- NaLuW2O8 [No. 82]: DFT-r2SCAN average volume per atom 12.3 A^3/atom
- HfNi [No. 62]: DFT-r2SCAN transport spin polarisation P_t (negative for minority spin) 0.00 %, lowest Drude plasma frequency in any crystal direction 3.11 eV, highest Drude plasma frequency along any direction 3.60 eV, resistivity scaling figure of merit ρ_0 × λ 16.3 10⁻¹⁶ Ω m², minimum ρλ over the transport axes 13.8 10⁻¹⁶ Ω m², ρ × λ (worst-case axis) 19.4 10⁻¹⁶ Ω m²
- Zr2SnGeSbTe [P4mm]: DFT-r2SCAN formation energy -0.70 eV/atom
- cubic BAs: DFT-HSE06 computed E_g (direct) 4.11 eV, computed E_g^SOC 1.75 eV; vs expt.: smallest direct gap 4.12 eV (zinc blende, 300 K, spectroscopic ellipsometry), band gap 1.81 eV (cubic)
- Zn8Ge3SiO16 [P-4]: DFT-HSE06 computed E_g 4.07 eV
- ordered Ge0.75Si1.25B5 [No. 1]: DFT-r2SCAN computed E_g 1.46 eV
- U3Ni3Bi4 [No. 220]: DFT-r2SCAN mass density 12.75 g/cm³, energy above the lowest-energy combination of other phases -36 meV atom⁻¹, cohesion energy 4.30 eV/atom
- Y17MnGa5HfO36 [Cm]: DFT-r2SCAN mass density 5.62 g/cm³, energy above the lowest-energy combination of other phases 12 meV atom⁻¹, cohesion energy 6.71 eV/atom
- (110)-oriented TiMoC surface [No. 129], slab: large: RPBE E_ads(H) from RPBE -0.96 eV, E_ads(S) from RPBE -2.98 eV, RPBE adsorption energy of H relative to that of S 2.02 eV
- Sr39LaCu15HgO64 [No. 8]: r2SCAN+U mass density 5.57 g/cm³
- Ba2CrS4 [No. 62]: DFT-r2SCAN average volume per atom 26.7 A^3/atom
- Fe2Pt [No. 139]: DFT-r2SCAN mass density 12.83 g/cm³, cohesion energy 5.20 eV/atom, density of states at the Fermi level 0.859 per eV per atom
- pyrochlore In2Ru2O7: DFT-r2SCAN formation energy -1.44 eV/atom
- orthorhombic SiSe2: r2SCAN+rVV10 formation energy -0.49 eV/atom; vs expt.: formation enthalpy -180 kJ/mol, or -0.61 eV/atom (298 K, thermochemical tables)
- LiReO4 [No. 152]: DFT-r2SCAN formation energy -1.98 eV/atom; vs expt.: LiReO4 (phase not stated): formation enthalpy -253.4 kcal/mol, or -1.831 eV/atom (298 K)
- Cs4KAu4Br [No. 123], point defect Ca_K: r2SCAN+rVV10, against HSE06's band edges depth of the impurity donor level below the bottom of the conduction band 0.08 eV, energy separation between the deepest defect level and the nearest band edge 0.08 eV